compound  symmetry  system  expt.  theory  work function [eV]
Ba2PdGe  P21/m  (001) surface  -  DFT-PBEsol  1.84
tetragonal In4Mg3(001) surface  I4/mmm, tetragonal  -  -  r2SCAN+rVV10  4.38
orthorhombic Ni2B(112) surface  Cmce, orthorhombic  NSP calculation  -  DFT (r2SCAN)  5.10
fcc Ca  Fm-3m  (111) surface  Ca (Fm-3m): work function = 2.87 eV  DFT (r2SCAN)  3.05